{"compound": "mitrofanovite Pt3Te4", "space_group": "R-3m", "method": "PBE+D3(BJ)", "volume [Å³ per atom]": 23.0, "experiment": "volume = 23.21 Å³/atom (diffraction)"}
{"compound": "SnPBr", "space_group": "P3m1", "method": "LDA", "volume [Å³ per atom]": 25.0}
{"compound": "LaScBiAlO6", "space_group": "R3", "method": "PBE", "volume [Å³ per atom]": 13.4}
{"compound": "antifluorite Be2C", "method": "LDA", "volume [Å³ per atom]": 6.5, "experiment": "volume = 6.77 Å³/atom (diffraction)"}
{"compound": "Cu", "method": "SevenNet-0 (machine-learned potential)", "volume [Å³ per atom]": 11.8, "experiment": "volume = 11.58 Å³/atom (diffraction)"}
{"compound": "Cs", "space_group": "Im-3m", "system": "biaxial ε_∥ = -3%, (111) plane", "method": "PBEsol", "volume [Å³ per atom]": 104.8, "experiment": "unstrained Cs (Im-3m): volume = 111.66 Å³/atom (78 K, diffraction)"}
{"compound": "ThOs2B2", "space_group": "Fddd", "method": "PBEsol", "volume [Å³ per atom]": 14.9}
{"compound": "L10 NiCu", "space_group": "P4/mmm", "system": "-1% axial strain in the [110] direction", "method": "MEAM (force field)", "volume [Å³ per atom]": 11.3}
{"compound": "BaSrO2", "space_group": "R-3m", "system": "-1.5% biaxial strain in the (0001) plane", "method": "rigid-ion Morse (force field)", "volume [Å³ per atom]": 18.5}
{"compound": "LaMnZn2", "space_group": "P4/mmm", "system": "biaxial ε_∥ = -1.5%, (001) plane", "method": "PBEsol", "volume [Å³ per atom]": 18.1}
{"compound": "TaVO4", "space_group": "Cmmm", "system": "biaxial ε_∥ = +0.8%, (001) plane", "method": "MACE-MPA-0 (machine-learned potential)", "volume [Å³ per atom]": 11.7}
{"compound": "SnPbGe2", "space_group": "Cm", "method": "PET-OMat-S (machine-learned potential)", "volume [Å³ per atom]": 31.7}
{"compound": "wurtzite InSb", "system": "biaxial ε_∥ = -0.5%, (11-20) plane", "method": "PBE+D3(BJ)", "volume [Å³ per atom]": 34.8, "experiment": "unstrained InSb (F-43m): volume = 33.85 Å³/atom (diffraction)"}
{"compound": "SrAl2PbO6", "space_group": "P4/mmm", "system": "at 6 GPa", "method": "r2SCAN", "volume [Å³ per atom]": 10.4}
{"compound": "MnRh3B2C2", "space_group": "P-6m2", "method": "LDA", "volume [Å³ per atom]": 9.3}
{"compound": "NbMoTiVSi4", "space_group": "Pmm2", "system": "-1.2% biaxial strain in the (010) plane", "method": "PET-MAD-S 1.6 (machine-learned potential)", "volume [Å³ per atom]": 14.4}
{"compound": "ordered In0.5GaAl0.5S3", "space_group": "Cm", "method": "SevenNet-0 (machine-learned potential)", "remark": "doubtful: it relaxed to a cell whose proportions differ from the given one's by over 8%", "volume [Å³ per atom]": 23.8}
{"compound": "ordered Mo0.5W0.5PCl", "space_group": "P-6m2", "method": "LDA", "volume [Å³ per atom]": 16.5}
{"compound": "ThCr2Si2", "space_group": "I4/mmm", "system": "+1% biaxial strain in the (001) plane", "method": "PET-OMat-S (machine-learned potential)", "volume [Å³ per atom]": 17.4}
{"compound": "Na2ClF", "space_group": "P4/mmm", "method": "PBEsol", "volume [Å³ per atom]": 18.0}
{"compound": "L12 PtNi3", "space_group": "Pm-3m", "method": "PBE", "volume [Å³ per atom]": 12.2}
{"compound": "ScGaO3", "space_group": "R32", "system": "8 GPa", "method": "PET-OMAD-S (machine-learned potential)", "volume [Å³ per atom]": 10.2}
{"compound": "ZrTiSi4", "space_group": "Amm2", "method": "PBEsol", "volume [Å³ per atom]": 15.1}
{"compound": "Pt7Ni", "space_group": "P2/m", "system": "biaxial ε_∥ = +1%, (001) plane", "method": "MACE-MPA-0 (machine-learned potential)", "volume [Å³ per atom]": 15.4}
{"compound": "PbCdGeS4", "space_group": "I-4", "system": "biaxial ε_∥ = +2.4%, (001) plane", "method": "PET-OMat-S (machine-learned potential)", "volume [Å³ per atom]": 29.8}
{"compound": "cubic CsPbBr3", "space_group": "Pm-3m", "method": "PBE", "volume [Å³ per atom]": 43.4, "experiment": "volume = 40.45 Å³/atom (diffraction)"}
{"compound": "NbN", "space_group": "Fm-3m", "method": "PBEsol", "volume [Å³ per atom]": 10.5, "experiment": "volume = 10.50 Å³/atom (diffraction)"}
{"compound": "orthorhombic tridymite (SiO2)", "space_group": "C2221", "method": "Vashishta (force field)", "volume [Å³ per atom]": 14.4, "experiment": "volume = 15.08 Å³/atom (diffraction)"}
{"compound": "ordered GaP0.5As0.5", "space_group": "Pmn21", "system": "biaxial ε_∥ = -1%, (001) plane", "method": "r2SCAN", "volume [Å³ per atom]": 21.2}
{"compound": "Na2SrV4O12", "space_group": "P4/nbm", "system": "+3% axial strain in the [110] direction", "method": "PBEsol", "volume [Å³ per atom]": 14.8, "experiment": "unstrained Na2SrV4O12 (P4/nbm): volume = 14.77 Å³/atom (diffraction)"}
{"compound": "MnBi2Te4", "space_group": "R-3m", "system": "+1.5% uniaxial strain along [11-20]", "method": "PBE+D3(BJ)", "remark": "not the ground state", "volume [Å³ per atom]": 30.7, "experiment": "unstrained MnBi2Te4 (R-3m): volume = 31.69 Å³/atom (diffraction)"}
{"compound": "ordered Mg0.5Zn0.5SnO2", "space_group": "P4/nmm", "method": "MACE-MPA-0+D3(BJ) (machine-learned potential)", "volume [Å³ per atom]": 14.7}